First-principles data

With DFT-PBE, we obtain for Hf3GeO8 (Cm) an atomic volume of 13.8 Å³/atom.
With DFT (LDA), we obtain for cubic NiSe₂ (Pa3̄, No. 205) an atomic volume of 16.1 Å³/atom. In the lab, it shows a volume of 17.67 Å³/atom (diffraction).